{"compound": "C7H10O5", "space_group": "P21", "system": "at 2 GPa", "method": "HSE06+D3(BJ)", "calculated E_g (direct) [eV]": 6.271}
{"compound": "cubic lanthanum phosphide", "space_group": "Fm-3m, #225", "system": "at the lattice parameters of AmP", "method": "HSE06", "D(E) averaged from about 0.2 eV below to about 0.2 eV above E_F [states/eV per atom]": 0.070}
{"compound": "tetragonal LuWO4", "space_group": "I4_1/a, #88", "method": "PBEsol", "average volume per atom [Å^3/atom]": 12}
{"compound": "trigonal MgCd3SeTe3", "space_group": "P3m1, #156", "method": "r2SCAN", "formation energy per atom [eV per atom]": -0.7}
{"compound": "trigonal CsKTeF6", "space_group": "P312, #149", "method": "HSE06", "average volume per atom [Å^3/atom]": 24}
{"compound": "cubic MnIrCoPb", "space_group": "F-43m, #216", "system": "at the lattice parameters of MnIrCoGe", "method": "LDA (VWN)", "calculated band gap E_g [eV]": 0.0}
{"compound": "hexagonal V6NiBi2", "space_group": "P-62m, #189", "method": "PBEsol", "average volume per atom [Å^3/atom]": 16}
{"compound": "orthorhombic InB2Al2P5", "space_group": "C222_1, #20", "method": "r2SCAN", "formation energy per atom [eV per atom]": -0.3}
{"compound": "GGG (gadolinium gallium garnet)", "method": "HSE06", "calculated band gap E_g [eV]": 5.1, "experiment": "band gap = 5.7 eV (garnet, 298 K)"}
{"compound": "MgCdNi4Ga2", "space_group": "Cmmm", "method": "vdW-DF2", "D(E) averaged from about 0.2 eV below to about 0.2 eV above E_F [states/eV per atom]": 0.652}
{"compound": "tetragonal Ca3Cr2O7", "space_group": "I4/mmm, #139", "method": "r2SCAN", "remark": "not the ground state", "net magnetization [μB per atom]": 0.3}
{"compound": "SiO2", "space_group": "P212121", "method": "PBEsol", "average volume per atom [Å^3/atom]": 15, "experiment": "SiO2 (P3221): volume = 12.56 Å³/atom (diffraction)"}
{"compound": "trigonal Nb3TiC2N2", "space_group": "P3m1, #156", "method": "r2SCAN", "calculated band gap E_g [eV]": 0.0}
{"compound": "monoclinic AgAu4PdSn2", "space_group": "Pm, #6", "system": "67% unlike-species pairs, Pm ordering", "method": "r2SCAN", "crystallographic density D_x [g cm⁻³]": 13.69, "average nearest-neighbor distance ⟨d_NN⟩ [Å]": 2.792, "lattice parameter a [Å]": 6.893, "b-axis lattice constant [Å]": 6.765, "c-axis length [Å]": 10.22, "conventional unit cell angle β [°]": 108.9}
{"compound": "Rb2VF4", "space_group": "I4/mmm", "system": "spins 120° spiral", "method": "HSE06", "highest spin moment of any atom [Bohr magnetons]": 2.703, "total energy difference ΔE relative to the FM-initialised state [meV per V atom]": -17.79}
{"compound": "monoclinic AlGaTa2O8", "space_group": "Cm, #8", "method": "MACE-MPA-0 (machine-learned potential)", "bulk modulus B [GPa]": 168}
{"compound": "Pd4CuNiIn6", "space_group": "I4/mmm", "method": "r2SCAN+rVV10", "D(E) averaged from about 0.4 eV below to about 0.4 eV above E_F [states/eV per atom]": 0.277}
{"compound": "hexagonal tungsten mononitride", "space_group": "P6_3/mmc, #194", "method": "rSCAN", "average volume per atom [Å^3/atom]": 10, "experiment": "WN (P-6m2): volume = 10.23 Å³/atom (diffraction)"}
{"compound": "orthorhombic In5GaP4Sb2", "space_group": "Pmm2, #25", "system": "-1.6% (010) biaxial strain", "method": "MACE-MPA-0 (machine-learned potential)", "E_strain [meV atom⁻¹]": 4.412, "avg. in-plane stress (+ = tension) [GPa]": -1.557}
{"compound": "monoclinic La2FeAlO6", "space_group": "C2/m, #12", "system": "+2% (001) biaxial strain", "method": "optB88-vdW", "highest spin moment of any atom [Bohr magnetons]": 3.920}
{"compound": "Ag2MgSiS2Se2", "space_group": "C2", "method": "PET-MAD-S 1.6 (machine-learned potential)", "G_VRH [GPa]": 15.81, "VRH-averaged elastic modulus E [GPa]": 43.21, "ν_VRH": 0.366, "aggregate compressional wave velocity V_P [km/s]": 4.142, "transverse elastic wave velocity in the polycrystal [km/s]": 1.902, "θ_D from elastic constants [K]": 223.5}
{"compound": "tetragonal TiCoNi2Al4", "space_group": "P4/mmm, #123", "method": "PET-OMat-S (machine-learned potential)", "remark": "without LO-TO splitting", "maximum zone-center phonon frequency (no LO-TO splitting) [cm^-1]": 379}
{"compound": "rhombohedral vanadium diboride", "space_group": "R-3m, #166", "method": "r2SCAN", "crystallographic density D_x [g cm⁻³]": 4.841, "average nearest-neighbor distance ⟨d_NN⟩ [Å]": 1.873, "lattice parameter a [Å]": 2.934, "c-axis length [Å]": 20.03, "average distance from the V site to its 10 nearest neighbors [Å]": 2.259, "experiment": "VB2 (AlB2 type, P6/mmm): density = 5.1 g/cm³ (X-ray density)"}
{"compound": "L21 TiCo2Al", "system": "+1% strain applied along the [001] axis", "method": "WC", "calculated band gap E_g [eV]": 0.0}
{"compound": "tetragonal CdTeMoO6", "space_group": "P-42_1m, #113", "method": "HSE06", "calculated E_g (direct) [eV]": 4.412, "experiment": "band gap = 3.59 eV (tetragonal)"}
{"compound": "triclinic Pb5GeO8", "space_group": "P-1, #2", "system": "+1% (001) biaxial strain", "method": "vdW-DF-cx", "remark": "doubtful", "electron band mass [m₀]": 1.37}
{"compound": "LaCrO4", "space_group": "C2/c", "system": "on the lattice of LaMoO4", "method": "r2SCAN", "net magnetization [μB per atom]": 0.2}
{"compound": "tetragonal FePt4PdAs", "space_group": "P4/mmm, #123", "system": "at the lattice parameters of FePt4PdP", "method": "PBEsol", "net magnetization [μB per atom]": 0.0}
{"compound": "tetragonal Hf4ZrBN4", "space_group": "I4/m, #87", "method": "r2SCAN", "D(E) averaged from about 0.2 eV below to about 0.2 eV above E_F [states/eV per atom]": 0.234}
{"compound": "tetragonal Pb2SnS3", "space_group": "I4/mmm, #139", "method": "PBEsol", "formation energy per atom [eV per atom]": -0.5}
{"compound": "orthorhombic Ga6AlN3As4", "space_group": "Imm2, #44", "method": "MACE-MPA-0 (machine-learned potential)", "average volume per atom [Å^3/atom]": 18}
{"compound": "orthorhombic Hf2TiVO8", "space_group": "Pmm2, #25", "system": "at p = 4.5 GPa", "method": "PBEsol", "calculated band gap E_g [eV]": 0.0}